Simulation summary

| Formula | Symmetry | Case | experiment | Functional | Remark | Calculated band gap [eV] |
|---|---|---|---|---|---|---|
| BaRuN3 | C2/m | - | - | HSE06 hybrid DFT | - | 0.71 |
| Ti3Pd5 | P4/mmm | +1.2% axial strain in the [100] direction | - | HSE03 | - | 0.00 |
| Sc5PdIn4 | P4/mmm | - | - | HISS | - | 0.00 |
| Ti3Co5Al4 | Pmm2 | - | - | DFT-LDA | - | 0.00 |
| Ni7PtAl4 | Pm | - | - | HISS | - | 0.00 |
| CaGa2Se2Te2 | Cccm | - | - | HISS | - | 2.09 |
| sulvanite-type Cu3TaS4 | - | - | band gap = 2.83 eV (powder, optical spectroscopy) | evGW@r2SCAN | doubtful: the step to a band edge, which was taken from another method's bands, may not hold here | 3.07 |
| CrPd3 | I4/mmm | at 7.5 GPa | - | r2SCAN meta-GGA | - | 0.00 |
| CsKCuBrCl6 | P4/nmm | - | - | DD-r2SCANH | - | 1.48 |
| PbSnS2 | Amm2 | with the lattice vectors of PbSnSe2 | unstrained PbSnS2 (Pnma): optical gap = 1.05 eV | r2SCAN+SOC | - | 0.97 |
| Ti2NbSe3Te3 | P3m1 | with the lattice vectors of Hf2NbSe3Te3 | - | DFT-LDA | - | 0.00 |
| TaW2Al | Fm-3m | with the lattice vectors of TaW2Cu | - | DFT-LDA | - | 0.00 |
| ordered Mg0.5Cd0.5Te0.375S0.125Se0.5 | P1 | with the lattice vectors of Mg4Pb4Te3SSe4 | - | HSE06 hybrid DFT | - | 1.63 |
| C3HClTe3 | P2_1/c | pressure: 6 GPa | - | DSH | - | 1.05 |
| SnPtS2Te2 | Imm2 | - | - | DFT (PBEsol) | - | 0.00 |
| CO2 | P4_2/mnm | pressure: 2 GPa | - | DFT-LDA | doubtful: the pseudopotential, basis or grid may have caused an error | 6.77 |